Simulation summary

formula, symmetry, system, method, remark, result, measured
CrAu3, Pm-3m, "+2% biaxial strain in the (001) plane, other dimensions held", DFT (PBEsol), -, net magnetic moment 1.12 μB per atom, -
Sr2ScAuO6, Fm-3m, -, DFT-LDA, doubtful: it includes the strain energy of another functional's geometry, formation energy -2.38 eV per atom, -
CaAl2S4, I422, +1.6% uniaxial strain along [100], DFT-LDA, doubtful, hole mass (harmonic mean over directions) 1.104 m_e, -
RuCuCo, Pmm2, -, r2SCAN meta-GGA, -, formation energy 0.21 eV per atom, -
Fe₃Al intermetallic, "Fm3̄m, cubic", +1% biaxial strain in the (111) plane, WC, -, density of states within about 0.2 eV of the Fermi level 0.869 states/eV per atom; mean Fermi velocity 2.583 10⁵ m/s; spin polarisation near the Fermi level -50.45 %; largest spin moment on one atom 2.345 μB, unstrained Fe3Al (Fm-3m): ordered moment 2.18 μB (for Fe)
Ba₂TbSbO₆, "Fm3̄m, cubic", -, r2SCAN meta-GGA, -, calculated band gap 1.38 eV, -
chalcopyrite MgSiP₂, "I4̄2d, tetragonal", -4.5% uniaxial strain along [110], MS-B86bl, -, hole mass (harmonic mean over directions) 0.475 m_e, -
ZnNbVO6, Cm, -1% uniaxial strain along [100], DFT (PBEsol), doubtful, mean electron effective mass 2.36 electron masses, -
Ir₂InB (iridium indium boride), "Cmcm, orthorhombic", -0.5% uniaxial strain along [010], DFT (PBEsol), -, volume 13.6 Å³ per atom, -
Fe7Ge, I4/mmm, -, PET-OMat-S (machine-learned potential), -, formation energy 0.02 eV per atom, -
GaBN₂, "P3m1, trigonal", "+2% biaxial strain in the (0001) plane, other dimensions held", GW (G₀W₀@r2SCAN), -, calculated smallest direct gap 4.863 eV, -
MnRu₄Pb₃ intermetallic, "I4/mmm, tetragonal", +1.6% biaxial strain in the (001) plane, r2SCAN meta-GGA, -, calculated band gap 0.00 eV, -